Formula; Space group; System; Functional; Remark; Result; experiment
LaAlInN3; P3m1; -; DFT-PBEsol; -; "c13 103.5 GPa; c33 327.6 GPa; c44 46.43 GPa; VRH Poisson's ratio 0.379; longitudinal sound velocity v_l (polycrystalline) 5.624 km s⁻¹; transverse sound velocity v_t of the polycrystalline aggregate 2.484 km s⁻¹"; -
Ti4Co7Ge3Si3; R3m; -; PET-OMat-S (machine-learned potential); -; "Voigt–Reuss–Hill shear modulus 106.8 GPa; E_Hill 266.9 GPa; c11 327.0 GPa; c12 106.5 GPa; c13 100.2 GPa; c33 327.9 GPa"; -
HfTiS4; P-4m2; -; DFT-PBEsol; -; average volume per atom 18.6 Å3/atom; -
orthorhombic GeS; Pnma; under uniaxial strain of -2% in the [010] direction; HSE06@PBE; -; calculated band gap 1.63 eV; unstrained GeS (Pnma): band gap 1.59 eV (single crystal, room-temperature absorption)
LaTaO4; P-4m2; with the lattice vectors of YTaO4; HSE06@PBE; -; calculated minimum direct energy gap 3.495 eV; -
CuMnAs; Pmm2; biaxially strained by -0.5% in the (001) plane; DFT-PBEsol; -; "maximum first-shell bond length around arsenic 2.608 Å; strain along the (001) plane normal 0.285 %"; -
In2Al3As5; C2; +1% biaxial strain in the (001) plane; DFT-PBE; -; electron band mass 0.05 m0; -
Ag4PdAuSn2; Pm; with the lattice vectors of Ag4PdNiSn2; DFT-PBEsol; -; near-Fermi-level density of states (DOS, window half-width ≈ 0.2 eV) 0.297 states/eV per atom; -
inverse Heusler Mn2CoSi; F-43m; -; DFT-r2SCAN; -; total magnetic moment per atom 2.11 μ_B/atom; -
Ti3Hf2C2N3; Cm; -; DFT-PBEsol; -; "cell length a 10.22 Å; lattice parameter b 3.090 Å; unit-cell parameter c 7.584 Å; density 8.980 g/cc; mean nearest-neighbour distance 2.156 Å; conventional unit-cell parameter β 118.9 degrees"; -
ZnSiN2; R3m; -; PET-OMAD-S (machine-learned potential); -; average volume per atom 10.5 Å3/atom; -
SbSe3; P4/mmm; +3.6% shear strain between [001] and [100]; DFT-r2SCAN; -; calculated band gap 0.00 eV; -
GaB2N3; Imm2; biaxially strained by -1.6% in the (001) plane; HSE06@PBE; -; calculated minimum direct energy gap 4.646 eV; -
In2GaP3; P3m1; +1.5% uniaxial strain along [0001]; HSE06@PBE; -; calculated minimum direct energy gap 1.264 eV; -
LuAlO3; R32; -; DFT-PBEsol; -; "density 7.680 g/cc; mean nearest-neighbour distance 1.989 Å; cell length a 5.218 Å; unit-cell parameter c 13.75 Å; mean distance between the lutetium site and the 6 closest atoms 2.190 Å"; LuAlO3 (perovskite, Pnma): density 8.34 g/cm³ (single crystal)
MgZnO2; R-3m; -4.5% biaxial strain in the (0001) plane; DFT-PBEsol; -; static relative permittivity 13.1; -
ferroelectric LiTaO3; R3c; biaxially strained by -1.2% in the (0001) plane; DFT-PBE; -; strain along the (0001) plane normal 0.740 %; -
Hf3ZrO8; C2/m; -; HSE06@PBE; -; calculated minimum direct energy gap 5.786 eV; -
Cs2Y2S3O; Pm; -; MACE-MPA-0 (machine-learned potential); -; average volume per atom 27.3 Å3/atom; -
PbMnCl2I2; -; sheet, +4.8% biaxial strain in its plane; revPBE; -; "hole effective mass m_h* harmonically averaged over directions 2.191 m0; largest on-site spin moment 4.351 Bohr magnetons"; -
cubic SrSnO3; Pm-3m; -; PBEsol+D3(BJ); -; average volume per atom 13.2 Å3/atom; SrSnO3 (Pnma): volume 13.13 Å³/atom (diffraction)
gamma-Ge3N4; Fd-3m; -; DFT-PBE; doubtful: the result may have an error that comes from the set-up or the analysis; electron band mass 0.32 m0; -
Ge3Si3N8; C2; -1.5% uniaxial strain along [001]; DFT-PBEsol; -; average volume per atom 10.5 Å3/atom; -
Ti2SiN; R-3m; -; TPSS; -; "near-Fermi-level density of states (DOS, window half-width ≈ 0.2 eV) 0.656 states/eV per atom; mean Fermi velocity ⟨v_F⟩ 4.083 10⁵ m/s"; -
In3As2Sb; I-4m2; -; B3LYP; -; calculated band gap 0.46 eV; -
K2Na2OI2; I4/mmm; +5.4% shear strain between [100] and [001]; r²SCAN+rVV10; -; calculated band gap 1.93 eV; -
BaCa2Ti3O9; Cmmm; at 1.5 GPa; DFT-PBE; -; calculated minimum direct energy gap 2.078 eV; -
Hf3Si3N8; R3; -; PET-OMat-S (machine-learned potential); -; average volume per atom 11.9 Å3/atom; -
GaAlAsSb; Pmm2; -; PBE+D3; -; E_form -0.27 eV atom⁻¹; -
AlB5N3P3; P3m1; -; r²SCAN+rVV10; -; calculated band gap 0.00 eV; -
Hf3Zr2TiN6; Cm; -; DFT-PBE; -; near-Fermi-level density of states (DOS, window half-width ≈ 0.4 eV) 0.352 states/eV per atom; -
AgAu3O2; R-3m; -; rSCAN; -; calculated band gap 1.08 eV; -